Calculated properties

According to MACE-MPA-0+D3(BJ) (machine-learned potential), CaAu2GeS2Se2 (space group C2) (+1.2% (100) biaxial strain) has a total energy per atom referenced to zero strain of 0.615 meV per atom and an average in-plane stress (tensile positive) of 0.318 GPa. According to DFT-r2SCAN, La2CuO4 (space group Cmce) (+3% (001) biaxial strain) has a volume of 14 Å³/atom. When unstrained La2CuO4 (Cmce) is measured, the volume is 13.63 Å³/atom (diffraction). At the DFT-r2SCAN level, Co2PtCu4Al3 (space group P3m1) shows a net magnetization of 0.3 μB/atom. According to DFT-PBEsol, Mo3Al3Co2 (space group Pmm2) has a net magnetization of 0.1 μB/atom. According to r2SCAN+D3(BJ), C6H11NO5 (space group P1) (uniaxial [010] strain of +1%) has a volume of 8 Å³/atom. Measurements on unstrained C6H11NO5 (P1) find a volume of 8.15 Å³/atom (150 K, diffraction). According to DFT-HSE06, MnCo4Ni4 (space group I4/mmm) has a density of states within about 0.2 eV of the Fermi energy of 0.200 states/eV per atom, a spin polarization near EF of 11.23 % and a largest atomic spin magnetic moment of 4.045 μB. According to MACE-MPA-0 (machine-learned potential), Rb4IrS4 (space group C2/m) (remark: not the ground state) has a heat of formation of -0.8 eV per atom. According to DFT-PBEsol, Cu2HgSnTe4 (space group I-4) has a calculated energy gap of 0.0 eV. According to MACE-MPA-0 (machine-learned potential), Y3Pd2Ga7 (space group R-3m) has a frequency of the lowest Γ-point optical mode (negative values denote imaginary frequencies) of 37.73 cm-1. At the DFT-r2SCAN level, V2Ti3Si4 (space group P2_1/c) shows a heat of formation of -0.6 eV per atom. At the DFT-PBEsol level, Cs2MoI6 (space group P-3m1) shows a volume of 40 Å³/atom. According to HSEsol, stibnite-type Bi2S3 has a calculated direct gap Eg,dir of 1.955 eV. Experiment gives Bi2S3 (Pnma) a smallest direct gap of 1.7 eV (electrodeposited film). According to DFT-r2SCAN, La2ZrSn2 (space group Immm) has a heat of formation of -0.7 eV per atom. At the DFT-HSE06 level, La4Ni6Au2SiGe7 (space group I-42m) shows a density of states within about 0.4 eV of the Fermi energy of 0.382 states/eV per atom. At the MACE-MPA-0 (machine-learned potential) level, Ca2Ir2Al (space group Immm) (uniaxial [001] strain of -1.5%) shows a volume of 21 Å³/atom. According to DFT-PBEsol, La2NiCu (space group P4/mmm) has a calculated energy gap of 0.0 eV.